DFT results

| formula | symmetry | case | experiment | theory | remark | result |
|---|---|---|---|---|---|---|
| CClN | I4mm | - | - | vdW-DF3-opt1 | doubtful | hole conductivity effective mass (directional harmonic mean) 1.511 m_e |
| Sb<sub>6</sub>S<sub>2</sub>Se<sub>2</sub>Te<sub>5</sub> | C2/m | - | - | HSE06+D3(BJ) | - | theoretical band gap E<sub>g</sub> 0.54 eV |
| Ti<sub>5</sub>Se<sub>4</sub> | I4/m | at 5 GPa | - | hybrid DFT (HSE06) | - | theoretical band gap E<sub>g</sub> 0.00 eV |
| C<sub>8</sub>H<sub>26</sub>Al<sub>2</sub>N<sub>4</sub> | P-1 | at 4.5 GPa | - | GW (G0W0@PBE) | - | theoretical band gap E<sub>g</sub> 5.92 eV |
| Sn<sub>2</sub>CdTe<sub>3</sub> | I4/mmm | - | - | DFT (r2SCAN) | - | a 4.441 Å; length of lattice vector c 18.76 Å; density 6.576 g/cm³; average nearest-neighbor distance 3.084 Å |
| C<sub>14</sub>H<sub>14</sub>Cl<sub>2</sub>N<sub>2</sub>O<sub>4</sub>Pt | C2/c | at 4.5 GPa | - | r²SCAN+D3(BJ) | doubtful | hole conductivity effective mass (directional harmonic mean) 3.189 m_e |
| half-Heusler CuMgSb | F-43m | +1.5% biaxial strain in the (001) plane | - | DFT (LDA) | - | lowest optical phonon frequency at Γ (imaginary shown as negative) 168.5 cm^-1 |
| PdIrSi | P4/nmm | on the lattice of IrNiSi | - | DFT (PBEsol) | - | density of states N(E) averaged over approximately E<sub>F</sub> ± 0.2 eV 0.565 states/eV per atom |
| Ga<sub>4</sub>Mn | Im-3m | - | ordered moment = 0.8 μB (for Mn, at 1.5 K, by neutron powder diffraction, on a polycrystal) | MVS | not the ground state | density of states N(E) averaged over approximately E<sub>F</sub> ± 0.2 eV 0.365 states/eV per atom; spin polarisation of the electronic states near the Fermi level 70.97 %; maximum spin magnetic moment on a single atom 1.112 μ_B |
| PtSCl<sub>2</sub> | P-1 | - | - | TASK | - | theoretical band gap E<sub>g</sub> 2.33 eV |
| monoclinic benzene (C6H6) | P21/c | - | - | r²SCAN+D3(BJ) | - | CBM effective mass 1.42 m_e |
| C<sub>2</sub>N<sub>2</sub>Te<sub>3</sub> | Pnma | - | - | r²SCAN+D3(BJ) | - | density 4.037 g/cm³; average nearest-neighbor distance 1.643 Å; a 10.21 Å; unit-cell edge length b 14.66 Å; length of lattice vector c 4.782 Å; d<sub>avg</sub> (Te site to first-shell neighbours) 2.394 Å |
| lithium iron(III) oxide | I4<sub>1</sub>/amd | spins 90° spiral | - | DFT (PBEsol) | - | net magnetic moment μ 0.00 μB/atom |
| W<sub>3</sub>Zr<sub>2</sub>Nb<sub>3</sub> | Immm | +1.2% shear strain between [100] and [001] | - | hybrid DFT (HSE06) | - | density of states N(E) averaged over approximately E<sub>F</sub> ± 0.2 eV 0.773 states/eV per atom; E<sub>strain</sub> 0.543 meV per atom; τ<sub>shear</sub> 0.788 GPa |
| Cu6S3Se2Te | R3m | - | - | MACE-MPA-0 (machine-learned potential) | - | arithmetic mean of the Voigt and Reuss shear moduli 15.74 GPa; E<sub>VRH</sub> 43.70 GPa; elastic stiffness constant C<sub>11</sub> 86.79 GPa; elastic stiffness constant C<sub>12</sub> 57.43 GPa; elastic stiffness constant C<sub>13</sub> 49.44 GPa; elastic stiffness constant C<sub>33</sub> 100.7 GPa |
| CaBa<sub>2</sub>Te<sub>3</sub> | P-3m1 | - | - | hybrid DFT (HSE06) | - | E<sub>f</sub> -1.96 eV per atom |
| Pt<sub>2</sub>Si<sub>3</sub> | P6<sub>3</sub>/mmc | at 12 GPa | - | DFT (PBEsol) | - | density of states N(E) averaged over approximately E<sub>F</sub> ± 0.2 eV 0.256 states/eV per atom |
| zinc zirconate | I4/mcm | - | - | DFT (r2SCAN) | - | CBM effective mass 0.28 m_e |
| HfZrMg<sub>2</sub>N<sub>4</sub> | P2/m | - | - | rVV10 | - | hole conductivity effective mass (directional harmonic mean) 0.482 m_e |
| Cr3GaN | Cmcm | on the lattice of Ti3GaN | - | hybrid DFT (HSE06) | - | density of states N(E) averaged over approximately E<sub>F</sub> ± 0.2 eV 0.258 states/eV per atom; spin polarisation of the electronic states near the Fermi level 21.58 %; maximum spin magnetic moment on a single atom 3.248 μ_B |
| C<sub>6</sub>H<sub>8</sub>N<sub>8</sub>O<sub>8</sub> | C2/m | - | - | rVV10 | - | CBM effective mass 1.44 m_e |
| Cu<sub>3</sub>Ni<sub>4</sub>Co | P2/m | +2% biaxial strain in the (001) plane, other dimensions held | - | WC | - | density of states N(E) averaged over approximately E<sub>F</sub> ± 0.2 eV 1.161 states/eV per atom; spin polarisation of the electronic states near the Fermi level -63.41 %; maximum spin magnetic moment on a single atom 1.757 μ_B |
| carbon dioxide | Pnma | - | CO2 (Pa-3): volume = 14.82 Å³/atom (150 K, diffraction) | HSE06+D3 | doubtful: two programs disagree under rVV10 | atomic volume 15.3 Å^3/atom |
| Te₂SeSO₈ | Cm | +0.5% uniaxial strain along [010] | - | DFT (PBEsol) | - | theoretical direct band gap 2.853 eV |
| Bi<sub>3</sub>Tl<sub>3</sub>Te<sub>5</sub>Se | Cm | - | - | PET-OMAD-S (machine-learned potential) | - | bulk modulus 31 GPa |
| Ni<sub>6</sub>PdW | P4/mmm | - | - | PBEsol+SOC | - | density of states N(E) averaged over approximately E<sub>F</sub> ± 0.2 eV 0.858 states/eV per atom |
| InCuBa<sub>2</sub>O<sub>3</sub>S | P4/nmm | - | - | optB88-vdW | - | atomic volume 18.0 Å^3/atom |
| AlV<sub>2</sub> | I4/mmm | - | - | AM05 | - | E<sub>f</sub> -0.18 eV per atom |
| AuCu3-type uranium trialuminide | - | +2.25% uniaxial strain along [001] | unstrained UAl3 (Pm-3m): volume = 19.23 Å³/atom (diffraction) | DFT (PBEsol) | not the ground state | atomic volume 19.0 Å^3/atom |
| Li6UO6 | R-3m | +3% biaxial strain in the (0001) plane, other dimensions held | - | DFT (r2SCAN) | doubtful | hole conductivity effective mass (directional harmonic mean) 2.613 m_e |
| Ag<sub>7</sub>Cu | Fm-3m | +2% biaxial strain in the (100) plane, other dimensions held | - | MACE-MPA-0 (machine-learned potential) | - | E<sub>strain</sub> 7.916 meV per atom; mean in-plane stress σ<sub>∥</sub> (positive = tensile) 3.442 GPa |
| LaAl4ScO9 | Cm | - | - | BEEF-vdW | doubtful: it includes the strain energy of another functional's geometry | E<sub>f</sub> -3.06 eV per atom |